## Li3TeH in Pm-3m
MGGAC results
calculated smallest direct gap: 5.035 eV

## GeTiO₄ in Cc
evGW0@PBEsol results
remark: doubtful: the step to a band edge, which was taken from another method's bands, may not hold here
calculated smallest direct gap: 7.218 eV

## Zn3CdO2S2 in C2, +3% biaxial strain in the (001) plane
HSE results
calculated smallest direct gap: 2.016 eV
strain-induced change in total energy: 10.41 meV atom⁻¹
mean in-plane stress σ∥ (positive = tensile): 3.341 GPa

## CaBi₂SnO₆ in R3, +1% uniaxial strain along [11-20]
HSE results
calculated smallest direct gap: 4.477 eV

## RuPtO4 in Cmmm, at 4 GPa
HSE12s+SOC results
remark: doubtful
calculated smallest direct gap: 1.713 eV

## GeSi₃ in P-4m2, +0.8% uniaxial strain along [100]
TASK results
calculated smallest direct gap: 1.018 eV

## HfZrSnS₆ in Cm, +1% biaxial strain in the (001) plane
CAM-B3LYP results
calculated smallest direct gap: 4.928 eV

## Li₂BeSiTe₄ in I-4, at 6 GPa
SG4 results
calculated smallest direct gap: 1.385 eV

## LiHgBiF₆ in P3, +1% uniaxial strain along [0001], other dimensions held
r²SCAN results
calculated smallest direct gap: 4.332 eV

## GaP in Pa-3, on the lattice of GaAs
HSEsol results
calculated smallest direct gap: 0.518 eV
experimental value: unstrained GaP (zincblende, F-43m): smallest direct gap = 2.78 eV (300 K)

## MgHgS₂ in P-4m2, -3% uniaxial strain along [100]
revM06 results
calculated smallest direct gap: 3.514 eV
strain-induced change in total energy: 3.403 meV atom⁻¹
σ_uniaxial (tensile > 0): -1.450 GPa

## NbNO in I4₁md
PBE0-1/3 results
calculated smallest direct gap: 3.839 eV
experimental value: NbNO (P21/c): band gap = 2.1 eV (film)